How well do first-principles methods describe Ba3Ho2P4S16 (Pbcn)?

Volume
- calculated, rVV10: 25.07 Å³/atom
- calculated, optB88-vdW: 24.82 Å³/atom
- calculated, r²SCAN+D4: 24.72 Å³/atom
- calculated, BEEF-vdW: 26.09 Å³/atom
- calculated, PBE0: 25.4 Å³/atom
- calculated, optB86b-vdW: 24.38 Å³/atom
- calculated, AM05: 24.77 Å³/atom
- calculated, PBEsol: 24.02 Å³/atom
- calculated, HSE06: 25.47 Å³/atom
- calculated, RPBE: 27.68 Å³/atom
- calculated, PBE: 25.77 Å³/atom
- calculated, r²SCAN+D3: 24.53 Å³/atom
- calculated, r2SCAN: 25.23 Å³/atom
- calculated, r²SCAN0: 25.13 Å³/atom
- expt.: 24.58 Å³/atom (293 K, diffraction)